DFT results

GGA-PBEsol gives tetragonal InGa4As2Sb3 (I-4m2, No. 119) (under biaxial strain of +2.4% in the (001) plane) an average volume per atom of 27.9 Å3/atom.

LDA gives hexagonal Ge3Sn3N8 (P-6, No. 174) an electron effective mass of 0.15 m0.

EAM (force field) gives orthorhombic FeCo9 (Amm2, No. 38) a bulk elastic modulus of 182 GPa.

GGA-PBEsol gives orthorhombic La2PtAu (Amm2, No. 38) (strained +1.2% in shear between [010] and [100]) an average DOS within approximately ±0.2 eV of the Fermi level of 0.816 states/eV per atom, a strain energy per atom of 0.356 meV/atom and a shearing stress of 0.372 GPa.

PET-OMat-S (machine-learned potential) gives monoclinic Sc2InAlN4 (Cm, No. 8) a G_Hill of 119.4 GPa and a Hill-averaged Young's modulus of 296.7 GPa.

GGA-PBEsol gives trigonal TiMoSSe3 (P3m1, No. 156) (fixed WMoSSe3 cell) (remark: doubtful) an average DOS within approximately ±0.2 eV of the Fermi level of 0.292 states/eV per atom.

r²SCAN predicts that NiMoP2 (P63/mmc) (remark: without LO-TO splitting) has an ω_max(Γ) of 394 cm^-1.

TPSS predicts that cubic LaVO3 (lanthanum vanadite) (Pm-3m, No. 221) (remark: not the ground state; doubtful) has an average volume per atom of 11.9 Å3/atom. Experimentally, it has a volume of 11.96 Å³/atom (diffraction).